Calculated properties

With HSE06 hybrid DFT, we obtain for DGG garnet a formation energy per atom of -2.7 eV atom⁻¹.
Calculations on cubic perovskite barium iridate with RPBE (remark: in its own antiferromagnetic order) yield a net magnetic moment μ of 0.0 μ_B/atom. Measurements on BaIrO3 (9-layer polytype, C2/m) find a saturation moment per atom of 0.006 μB (5 K, magnetisation).
With r2SCANh, we obtain for wurtzite copper(I) hydride a V/N of 8 Å3/atom. In the lab, it shows a volume of 8.36 Å³/atom (diffraction).
Calculations on zinc telluride (F-43m, no. 216) with HSE06+D3 yield a single-crystal elastic constant C33 of 75.3 GPa, a single-crystal elastic constant C44 of 34.1 GPa and a single-crystal elastic constant C66 of 34.1 GPa. When it is measured, the C44 is 31.2 GPa (cubic).